Formula, Symmetry, Functional, Remark, Result, expt.
Li6AuCd5, Immm, DFT-r2SCAN, -, mean Bader charge (Li) 0.85 e; mean Bader charge (Au) -1.54 e; mean Bader charge (Cd) -0.71 e, -
Y3Al2Ge2, Immm, DFT-r2SCAN, -, mean Bader basin volume (Y) 17.5 Å³; mean Bader basin volume (Al) 17.1 Å³; mean Bader basin volume (Ge) 33.9 Å³, -
RbAl(NH2)4, "P4/n, #85", r2SCAN+rVV10, -, "electrons per atom (filled shells, Rb 4p) 6.0; band centre from the valence band top (filled shells, Rb 4p) -10.06 eV; electrons per atom (filled shells, Al 3p) 1.0; band centre from the valence band top (filled shells, Al 3p) -3.47 eV; electrons per atom (filled shells, N 2p) 4.5; band centre from the valence band top (filled shells, N 2p) -3.29 eV", -
NaLa2PaSe6, "R3, #146", r2SCAN+rVV10 shifted to the HSE06 gap, -, onset of direct absorption at 1 per μm 2.92 eV; theoretical onset above band gap 0.05 eV; onset of direct absorption at 10 per μm 3.16 eV; direct absorption at 589 nm 0.00 per μm; efficiency of an ideal solar cell 0.5 μm thick by direct absorption 5.0 %, -
Pt3CuZn2, "P4/mmm, #123", DFT-r2SCAN, -, nearest neighbours (Pt–Cu) 2.63 Å; nearest neighbours (Pt–Zn) 2.64 Å, -
NaHgF3, "P2_13, #198", r2SCAN shifted to the HSE06 gap, -, refractive index at long wavelengths 1.58; electronic permittivity 2.51; refractive index at 589 nm 1.61; Abbe number 30; onset of direct absorption at 1 per μm 4.48 eV; theoretical onset above band gap 1.28 eV, -
Ba5P2O2, Ima2, r2SCAN+rVV10, -, elastic constant (C44) 23.4 GPa; elastic constant (C55) 15.8 GPa; elastic constant (C66) 20.0 GPa, -
Nb4RhC2, "Cmcm, #63", DFT-r2SCAN, -, unscreened plasma energy of free electrons 3.20 eV; least unscreened plasma energy over polarisations 2.38 eV; lowest plasmon 21.57 eV; plasmonic quality −ε1/ε2 at 633 nm 0.08; sunlight absorbed by an opaque piece 40 %; daylight through a 10 nm film 22 %, -
RhPtGe2, "P2_1/m, #11", DFT-r2SCAN, -, unscreened plasma energy of free electrons 3.90 eV; least unscreened plasma energy over polarisations 2.71 eV; lowest plasmon 19.33 eV; sunlight absorbed by an opaque piece 50 %; daylight through a 10 nm film 21 %; width of hyperbolic range 0.12 eV, -
RbGa(SeO4)2, "P-3, #147", DFT-r2SCAN, -, mean Bader basin volume (Rb) 27.2 Å³; mean Bader basin volume (Ga) 6.8 Å³; mean Bader basin volume (Se) 8.3 Å³; mean Bader basin volume (O) 15.8 Å³, -
C2H7N4NaO2, "Pnma, #62", r2SCAN+SOC, -, r2SCAN gap with the coupling 5.32 eV, -
CsRbYb2P2, "P4mm, #99", r2SCAN+rVV10, -, field gradient Vzz (Cs) -3.08 ×10²¹ V/m²; field gradient's asymmetry (Cs) 0.00; quadrupole coupling size (Cs) 0.256 MHz; highest NQR line (Cs) 0.055 MHz; field gradient Vzz (Rb) -2.02 ×10²¹ V/m²; field gradient's asymmetry (Rb) 0.00, -
La2NiCu3Ge4, "P-4m2, #115", DFT-r2SCAN, -, width of hyperbolic range 0.00 eV; mean interband ε2 from 800 to 2500 nm 28, -
olivine-type CaYGaO4, Pnma, r2SCAN shifted to the HSE06 gap, -, onset of direct absorption at 1 per μm 5.40 eV; theoretical onset above band gap 0.02 eV; onset of direct absorption at 10 per μm 6.31 eV; direct absorption at 589 nm 0.00 per μm; efficiency of an ideal solar cell 0.5 μm thick by direct absorption 0.0 %, -
BaInIrO6, "P312, #149", DFT-HSE06, -, theoretical least direct gap 0.94 eV, -
Y4Ga2N, I4/mmm, DFT-r2SCAN, -, interband ε2 (0.5 eV) 5.9; interband ε2 (0.75 eV) 17; interband ε2 (1 eV) 25; interband ε2 (1.25 eV) 32; interband ε2 (1.5 eV) 25; interband ε2 (2 eV) 12, -
Zr4Ni2Ga5, "P2/m, #10", DFT-r2SCAN, -, unscreened plasma energy of free electrons 3.44 eV; least unscreened plasma energy over polarisations 2.65 eV; lowest plasmon 15.80 eV; sunlight absorbed by an opaque piece 44 %; daylight through a 10 nm film 20 %; width of hyperbolic range 0.00 eV, -
La3Rh2PdIn3, "P-62m, #189", DFT-r2SCAN, -, plasma frequency 3.25 eV; rms Fermi velocity 4.21 ×10⁵ m/s; resistivity times mean free path 21.2 ×10⁻¹⁶ Ω m²; lowest plasma frequency 2.44 eV; highest plasma frequency 4.46 eV; resistivity times mean free path along best axis 11.9 ×10⁻¹⁶ Ω m², -
Ag2BiSnSe4, "R3m, #160", DFT-r2SCAN, -, mean Bader basin volume (Ag) 19.3 Å³; mean Bader basin volume (Bi) 24.1 Å³; mean Bader basin volume (Sn) 22.8 Å³; mean Bader basin volume (Se) 27.6 Å³, -
Sr2SiS4, "P2_1/m, #11", DFT-r2SCAN, -, electron mass (at 7° from the normal to the ab plane) 0.58 m_e; electron mass (along b) 1.0 m_e; electron mass (at 7° from a) 1.6 m_e, -
(NH3OH)2TiF6·2H2O, "P2_1/c, #14", r2SCAN+U+rVV10, -, volume 8.3 Å³/atom, volume 8.71 Å³/atom (diffraction)
Sr4LaMg5, "P4/mmm, #123", DFT-r2SCAN, -, log moment slope with log volume 2.04; hydrostatic bulk modulus 22.3 GPa, -
Mn2CrGa, "P4/mmm, #123", DFT-r2SCAN, -, width of hyperbolic range 0.00 eV; mean interband ε2 from 800 to 2500 nm 31, -
Pt5Cu3, "R-3m, #166", DFT-r2SCAN, -, mean Bader basin volume (Pt) 16.1 Å³; mean Bader basin volume (Cu) 10.7 Å³, -
BaLaPd2Zn2, "P-3m1, #164", DFT-r2SCAN, -, formation energy -0.63 eV/atom, -
Sr2Mg3ZnGe4, "P-4m2, #115", DFT-r2SCAN, -, states at the Fermi level 0.19 per eV per atom, -
Na3La2NpTe6, "C2/m, #12", r2SCAN+rVV10, -, mean electron effective mass 0.56 m_e, -
Y2ScIn2, P4/mbm, DFT-r2SCAN, -, "electrons per atom (filled shells, In 5p) 2.6; band centre from the Fermi level (filled shells, In 5p) -1.52 eV", -
Li3Co4O8, R-3m, r2SCAN+U, -, "electrons per atom (filled shells, Co 3d) 7.1; band centre from the valence band top (filled shells, Co 3d) -2.41 eV; electrons per atom (filled shells, O 2p) 5.0; band centre from the valence band top (filled shells, O 2p) -3.27 eV", -
LaCuAg2, "C2/c, #15", DFT-r2SCAN, -, states at the Fermi level 0.61 per eV per atom, -
Ce3Nd5N8, "R-3m, #166", DFT-HSE06, 4f levels left out, theoretical band gap 0.00 eV, -
Ag3VTe4, "Pmn2_1, #31", r2SCAN+rVV10, -, volume 30.1 Å³/atom, -